DFT results

When a neutral Ti vacancy in TiPd6Bi (space group P4/mmm) (32-atom cell) is calculated with PBEsol (remark: doubtful: the average over energy may be far from the value at the Fermi level itself, and can even change the other way), the N(E) within ~0.4 eV of E$_F$ is 0.522 states/eV per atom. We ran HSE06 on a Se$_\text{S}$ center (3-fold site) in LaCuS$_2$ (space group P2$_1$/c) (1 of 16 replaced) (remark: doubtful: it includes the strain energy of another functional's geometry) and found that its energy of substitution is 0.19 eV. When Ge$_8$S$_3$Se$_3$Te$_2$ (space group Cm) is calculated with r²SCAN+SOC, the theoretical minimum direct band gap is 1.099 eV. We ran OFR2 on Ti$_5$O (space group C2/c) and found that its N(E) within ~0.4 eV of E$_F$ is 0.823 states/eV per atom. We ran HSE06 on an Al$_\text{Sb}^{0}$ center (site 3 of 4) in In$_2$AlAsSb$_2$ (space group P3m1) (36-atom cell, chemical potentials of the pure elements) (remark: doubtful: it includes the strain energy of another functional's geometry) and found that its E$_f$ is 2.69 eV. We ran rVV10 on an atomically thin sheet of Sb$_4$S$_2$SeTe$_3$ (space group Cm) (1L nanosheet) and found that its electron effective mass m* is 0.12 mₑ. When a Te$_\text{Sb}$ center (site 1 of 2) in Zn$_2$Sn$_2$AsSb$_3$ (space group C2) (1 of 12 replaced) is calculated with SOGGA, the theoretical ε(lowest unoccupied) − ε(highest occupied) is 0.000 eV. We ran r2SCAN on Mn$_4$Fe$_3$NiGe$_4$ (space group Imm2) and found that its net spin moment is 1.66 Bohr magnetons per atom. We ran PBEsol on the (110) surface plane of La$_6$Co$_2$N (space group C2/m) (7.5 Å thick layer) and found that its surface formation energy is 0.68 J/m^2. We ran HISS on BaFe$_2$H$_6$ (space group P6/mmm) and found that its theoretical band-gap energy is 0.00 eV. We ran optPBE-vdW on the (001) surface plane of AuInTe$_2$ (space group I$\bar{4}$2m) (6.9 Å thick layer) and found that its E$_{vac}$ − E$_{VBM}$ is 5.83 eV. When an Au$_\text{Zn}$ center in CrPd$_6$Zn (space group Pmmm) (1 of 4 replaced) is calculated with r2SCAN, the N(E) within ~0.4 eV of E$_F$ is 0.960 states/eV per atom, the total spin magnetic moment of the cell is 0.005 μ_B and the largest atomic spin magnetic moment is 3.434 μ_B. When the (100) surface of RbCl3 (space group P-1) (5.5 Å film) is calculated with PBEsol, the surface formation energy is 0.06 J/m^2. We ran r2SCAN on a Cl$_\text{Se}$ center (site 2 of 3) in MgCd$_7$Se$_6$Te$_2$ (space group C2) (1 of 18 replaced) (remark: doubtful) and found that its energy of substitution is 0.62 eV. We ran r²SCAN+SOC on a Si$_\text{C}$ center (next to 3 Ta and 3 Ti) in TiTa$_5$Al$_2$C$_4$ (space group P$\bar{3}$m1) (6.25% Si-doped) and found that its N(E) within ~0.4 eV of E$_F$ is 0.244 states/eV per atom. In the lab, MgBi2O6 (P42/mnm) shows an optical gap of 1.8 eV (at an unstated temperature, on a degenerate n-type polycrystal). We ran HSE06 on Sb substituting for Bi in MgBi2O6 (space group P42/mnm) (1 in 8) and found that its theoretical maximum gap around the Fermi energy is 1.352 eV and its theoretical ε(lowest unoccupied) − ε(highest occupied) is 1.352 eV. When a V$_\text{Si}^{0}$ center (site 1 of 5) in Zr$_2$Ti$_6$Si$_7$Ge (space group Cm) (32-atom cell, chemical potentials of the pure elements) is calculated with r²SCAN+SOC (remark: doubtful: it includes the strain energy of another functional's geometry), the E$_f$ is 2.68 eV. We ran HISS on the (100) surface plane of ordered Ge$_{0.25}$Si$_{0.75}$ (space group Pmmn) (H-terminated 11.7 Å slab) and found that its theoretical minimum direct band gap is 1.886 eV. We ran TM on MgAl$_2$SeS$_3$ (space group Cm) and found that its atomic volume is 22.1 Å³/atom. We ran HISS+SOC on the (100) surface plane of CaLa$_2$Pt$_2$ (space group P4/mbm) (7.9 Å thick layer) and found that its theoretical band-gap energy is 0.00 eV. We ran vdW-DF2 on Nb$_3$Mo$_4$ (space group R$\bar{3}$) (remark: doubtful: it includes the strain energy of another functional's geometry) and found that its formation energy per atom is -0.06 eV per atom. We ran HLE16 on a neutral Pb vacancy in PbTi2O5 (space group Pmmn) (32-atom cell) (remark: doubtful) and found that its theoretical maximum gap around the Fermi energy is 1.340 eV. When CaTlInPbBr6 (space group R3) is calculated with PBEsol, the atomic volume is 35.6 Å³/atom. When the (110) surface plane of Mg$_3$Sc$_4$Rh (space group P4/mmm) (6.9 Å thick layer) is calculated with PBEsol, the E$_{vac}$ − E$_F$ is 3.53 eV. When Ga6NAs4Sb (space group Cm) is calculated with LDA, the N(E) within ~0.4 eV of E$_F$ is 0.106 states/eV per atom. We ran r2SCAN on a W$_\text{Sc}$ center in Sc$_2$C (space group P$\bar{3}$m1) (1 of 18 replaced) and found that its N(E) within ~0.4 eV of E$_F$ is 0.791 states/eV per atom. We ran PBEsol on the (110) surface plane of Rh$_3$PtAl$_4$ (space group P4/mmm) (4.1 Å thick layer) and found that its theoretical band-gap energy is 0.00 eV. When PtCu$_8$ (space group I4/mmm) is calculated with HSE06, the theoretical band-gap energy is 0.00 eV. When the (100) surface plane of In$_3$N$_2$P (space group Imm2) (7.4 Å thick layer) is calculated with BEEF-vdW (remark: doubtful: it includes the strain energy of another functional's geometry), the surface formation energy is 0.87 J/m^2. When the (11$\bar{2}$0) surface plane of NaScS$_2$ (space group R$\bar{3}$m) (7.4 Å thick layer) is calculated with r²SCAN+rVV10, the surface formation energy is 0.94 J/m^2. When the (101) surface plane of TiNi$_3$Zn$_2$ (space group P4/mmm) (10.5 Å thick layer) is calculated with PBEsol, the N(E) within ~0.2 eV of E$_F$ is 0.767 states/eV per atom. We ran r2SCAN on the (100) surface of SrAuGa2Sn (space group Imm2) (6.5 Å film) (remark: doubtful) and found that its N(E) within ~0.2 eV of E$_F$ is 0.560 states/eV per atom.